monoclinic Cu₃GaAl₈O₁₅ [Cm, monoclinic] was studied in r2SCAN meta-GGA, where its cell volume per atom equals 9.7 Å^3/atom.

tetragonal Ta₂VO₆ [P4₂/mnm, tetragonal] was studied in r²SCAN+rVV10, where its cell volume per atom equals 11.4 Å^3/atom. In the lab, it shows a volume of 11.05 Å³/atom (diffraction).